Simulation summary

| Crystal | Symmetry | Case | Method | Remark | Magnetic moment [μB per atom] | experiment |
|---|---|---|---|---|---|---|
| monoclinic NaCrSe2 | C2/m | under 2 GPa pressure | HSE06 | not the ground state | 0.00 | NaCrSe2 (R-3m) at ambient pressure: saturation moment per atom = 0.75 μB (single crystal, in a saturating field, 2 K, SQUID magnetometry) |
| BiCoO2S | Pmm2 | at 1.5 GPa | optB88-vdW | - | 0.00 | - |
| MnNiAgAl | P4mm | - | PBE | - | 0.77 | - |
| Co | Im-3m | - | PBEsol | - | 1.70 | saturation moment per atom = 1.41 μB (bcc) |
| PbBi2V2O9 | Cmc21 | - | PBE+U | - | 0.00 | - |
| trigonal neodymium(III) selenide | P-3m1 | - | PBEsol | - | 1.20 | - |
| rhombohedral CoCu2Al | R-3m | - | WC | - | 0.41 | - |
| TiV2NbO8 | Cmm2 | +1.12% shear strain between [001] and [100] | PBEsol | - | 0.25 | - |
| tetragonal Co9PtNi2 | P4/mmm | under biaxial strain of +4.5% in the (001) plane | LDA | - | 1.37 | - |
| hexagonal CuIn2SnO6 | P-6m2 | under 20 GPa pressure | PBEsol | - | 0.09 | - |
| Cs2TiPCl | P-6m2 | - | PBEsol | - | 0.38 | - |
| orthorhombic FeCoPtNi | Pmm2 | +1.6% [010] uniaxial strain, lateral dimensions fixed | r²SCAN | - | 1.51 | unstrained FeCoPtNi (alloy, Fm-3m): saturation moment per atom = 1.452 μB (50 K, isothermal magnetization) |
| LiV2O4 spinel | - | -1.5% [001] uniaxial strain | SCAN | - | 0.43 | - |
| tetragonal Fe2Ni4GeSi | P4/mmm | +2% biaxial (001) strain at constant perpendicular cell length | LDA | - | 0.68 | - |
| monoclinic Na4Tl2Fe3O6 | C2/c | - | r²SCAN | - | 0.00 | - |
| hexagonal TiCoGe | P-62m | +1.5% biaxial (0001) strain at constant perpendicular cell length | PBE | - | 0.11 | - |
| rhombohedral Ru6GeSn | R-3m | - | LDA | - | 0.14 | - |
| hexagonal Co3Ag | P-6m2 | in the unit cell of Co3Pd | PBEsol | - | 1.18 | - |
| chromium(III) chloride | - | sheet, biaxially strained in plane by +3% | LDA (VWN) | - | 0.75 | - |
| NaFeGeO4 | P213 | - | PBE+U | - | 0.00 | - |
| tetragonal Mn2AuGa | P4/mmm | - | LDA | - | 0.00 | - |
| monoclinic HfTi2VO8 | Pm | +2.4% [100] uniaxial strain, lateral dimensions fixed | HSEsol | - | 0.08 | - |
| monoclinic FeCoNi | P2/m | +1.6% [001] uniaxial strain | PBE | - | 1.64 | unstrained Fe0.333Co0.333Ni0.333 (alloy, Fm-3m): saturation moment per atom = 1.702 μB (5 K, SQUID magnetometry) |
| tetragonal FeCo3 | P4/mmm | - | LDA | - | 1.77 | - |
| NiFe | Pmmn | +1% biaxial strain in the (001) plane | LDA | - | 1.56 | unstrained Fe0.5Ni0.5 (alloy, Fm-3m): saturation moment per atom = 1.56 μB (single crystal, 300 K, disordered, volume magnetization) |
| hexagonal manganese bismuth | P6_3/mmc | ferromagnetic | PBEsol | - | 1.75 | MnBi (NiAs type, P63/mmc): saturation moment per atom = 1.98 μB (annealed above 200 C) |
| 2H-BaMnO3 | P63/mmc | - | LDA | - | 0.48 | - |
| tetragonal NaLaRu2O6 | P4/mmm | - | r²SCAN | - | 0.40 | - |
| ScFeO3 | R-3 | - | PBEsol | - | 0.00 | - |
| PtFeCo | I4mm | - | r²SCAN | - | 1.77 | - |
| L12 MnPt3 | - | - | r²SCAN | - | 1.16 | saturation moment per atom = 1.01 μB (Cu3Au type, 0 K, ordered state) |
| CoFe2O4 | Fd-3m | at 5 GPa | LDA | - | 0.71 | CoFe2O4 (spinel, Fd-3m) at ambient pressure: saturation moment per atom = 0.529 μB (0 K) |